First-principles data

With DFT-r2SCAN, we obtain for a Hf atom occupying a Mo lattice site (next to 6 Mo, 4 Nb and 4 Ti) in monoclinic Ti₂NbMo₃ (C2, monoclinic) (1 in every 12 substituted) a lattice constant a of 4.419 Å, a b lattice parameter of 13.86 Å, a c-axis length of 3.220 Å, a mean dopant–neighbour distance over the 14 closest atoms of 3.005 Å and an atomic volume change ΔΩ/Ω0 of 1.568 %.
Calculations on the (110) face of cubic TiIrPdCu (F-43m, cubic) (d_slab = 8.5 Å) with DFT-r2SCAN yield a N(E) within ~0.2 eV of EF of 0.474 states/eV per atom.
With DFT-HSE06, we obtain for the (100) face of orthorhombic BaBF₅ (Pmn2₁, orthorhombic) (d_slab = 9.9 Å) an electron affinity (EA) of 1.21 eV.
With HISS, we obtain for the (110) face of tetragonal Mg₄Ag₅Bi (P4/mmm, tetragonal) (d_slab = 9.5 Å) a work function φ of 3.99 eV.
Calculations on the (110) face of tetragonal Ga₂SiS (I-42d, tetragonal) (d_slab = 11.7 Å) with r²SCAN+D3(BJ)-ATM yield an IP of 5.33 eV.
Calculations on a S atom occupying a Te lattice site (site 4 of 5) in triclinic Ti₃Te₅ (P-1, triclinic) (1 in every 20 substituted) with BEEF-vdW yield a N(E) within ~0.4 eV of EF of 0.751 states/eV per atom.
Calculations on a (110) film of MgNbCo₂ (t ≈ 9 Å, outermost Co atoms replaced with Rh) with DFT-HSE06 yield a N(E) within ~0.2 eV of EF of 0.383 states/eV per atom.
With DFT-HSE06, we obtain for a neutral vacant Se site (site 2 of 6) in trigonal NbWSe₃Te (P3m1, trigonal) (48 atoms per supercell) (remark: doubtful: the cells may differ in a second way, such as a distortion that only some of them made, so their differences needn't come from the stated change) a N(E) within ~0.4 eV of EF of 0.396 states/eV per atom.
In experiments on MoAl5 (R-3c), a = 4.951, c = 26.23 Å (diffraction). With DFT-PBEsol, we obtain for rhombohedral MoAl₅ (R-3c, rhombohedral) a lattice constant a of 4.914 Å and a c-axis length of 26.14 Å.
Calculations on hexagonal Y₃Ag₃Si₂Ge (P-62m, hexagonal) with DFT-PBEsol yield a formation enthalpy of -0.69 eV atom⁻¹.
With DFT-HSE06, we obtain for the (110) surface of CaMg2Cu2 (Cmc21) (8.1 Å film) (remark: doubtful: it includes the strain energy of another functional's geometry) a γ_surf of 0.91 J/m^2.
Calculations on SnSi3 (P1) with DFT-r2SCAN yield a mean atomic volume of 21.3 A^3/atom.
Calculations on monoclinic Li₄Si₂TeSe₄S (Cm, monoclinic) with AK13 yield a reciprocal of the direction-averaged inverse hole effective mass of 1.720 m_0.
With DFT-r2SCAN, we obtain for a Pb atom occupying a Fe lattice site in orthorhombic FeAsO₄ (Pmn2₁, orthorhombic) (1 in every 4 substituted) (remark: not the ground state) a calculated widest band gap in the vicinity of the Fermi level of 0.531 eV and a calculated E_gap (HOMO-LUMO) of 0.000 eV.
With DFT-r2SCAN, we obtain for a Hf atom occupying a Ti lattice site in tetragonal TiTa₄Mo₅ (P4/mmm, tetragonal) (1 in every 4 substituted) a N(E) within ~0.4 eV of EF of 0.932 states/eV per atom.
Calculations on monoclinic KNa₂Au₃C₆ (C2/m, monoclinic) with PET-OMat-S (machine-learned potential) yield an aggregate shear-wave velocity VS of 1.978 km/s and a θD from the mean sound velocity of 237.7 K.
With DFT-PBEsol, we obtain for trigonal Ba₅Co₅O₁₄ (P-3m1, trigonal) a second-order elastic constant C33 of 221.4 GPa, a second-order elastic constant C44 of 39.32 GPa, a maximum local spin moment of 2.578 μ_B and a VRH Poisson's ratio of 0.307.
Calculations on the (10-10) face of trigonal Nb₃W₂Mo₄ (P-3m1, trigonal) (d_slab = 15.5 Å) with DFT-HSE06 yield a N(E) within ~0.2 eV of EF of 0.513 states/eV per atom.
Calculations on monoclinic Nb₈MnReMo₂ (C2/m, monoclinic) with PET-OMat-S (machine-learned potential) yield an aggregate shear-wave velocity VS of 2.613 km/s and a θD from the mean sound velocity of 340.5 K.
With r²SCAN+D3(BJ)-ATM, we obtain for V substituting for Sn in Ag2HgSnS4 (Pmn21) (1 in 4) (remark: doubtful: it includes the strain energy of another functional's geometry) a substitutional energy of -1.18 eV.
With DFT-PBEsol, we obtain for AgCuAl2S4 (I-42m) an electron effective mass of 0.21 m_0.
Calculations on a neutral H interstitial in In5NAs4 (I-4) (30-atom cell) with r²SCAN+D3(BJ)-ATM yield a calculated E_gap (HOMO-LUMO) of 0.000 eV.
With PET-OMAD-S (machine-learned potential), we obtain for Al2B2N3As (Cm) (remark: without LO-TO splitting) a highest phonon wavenumber at q = 0 (without LO–TO splitting) of 1116 cm^-1.
Calculations on a S atom occupying a F lattice site (site 2 of 3) in triclinic Pd₂F₅ (P-1, triclinic) (1 in every 20 substituted) with DFT-HSE06 yield a N(E) within ~0.4 eV of EF of 0.281 states/eV per atom.
With DFT-r2SCAN, we obtain for a neutral Ir-on-Y antisite in cubic CaYIr₄ (F-43m, cubic) (24 atoms per supercell) an average outward movement of the atoms coordinating the defect site of -0.090 Å and a maximum host-atom displacement Δr_max of 0.180 Å.
With mBEEF, we obtain for a neutral H interstitial defect in rhombohedral AgAl₇ (R-3m, rhombohedral) (32 atoms per supercell) a N(E) within ~0.4 eV of EF of 0.326 states/eV per atom.
With r²SCAN+SOC, we obtain for the (100) face of tetragonal LaScRhSi₂ (I-4m2, tetragonal) (d_slab = 4.2 Å) (remark: doubtful) a N(E) within ~0.2 eV of EF of 0.673 states/eV per atom.
With DFT-r2SCAN, we obtain for IrRhCoCu (P3m1) a second-order elastic constant C12 of 166.2 GPa, a second-order elastic constant C13 of 143.2 GPa, a second-order elastic constant C33 of 407.7 GPa, a second-order elastic constant C44 of 69.82 GPa, a maximum local spin moment of 2.163 μ_B and a VRH Poisson's ratio of 0.311.
Calculations on YP5 (P21/m) with HSE12s yield a calculated minimum direct band gap of 1.305 eV.
Calculations on the (110) face of tetragonal Co₄ZnAl₅ (P4/mmm, tetragonal) (d_slab = 8.0 Å) with DFT-r2SCAN yield a work function φ of 4.81 eV.
With DFT-r2SCAN, we obtain for rhombohedral Mo₂Mn₃Co (R-3m, rhombohedral) a mean atomic volume of 12.0 A^3/atom.
Calculations on the (110) face of cubic NbMnRuIr (F-43m, cubic) (d_slab = 8.7 Å) with DFT-PBEsol yield a net magnetization of 0.98 μB per atom.